Formula; Symmetry; Functional; Atomic volume [Å³ per atom]; observed
W; Im-3m; WC; 15.8; volume = 15.85 Å³/atom (298 K, diffraction)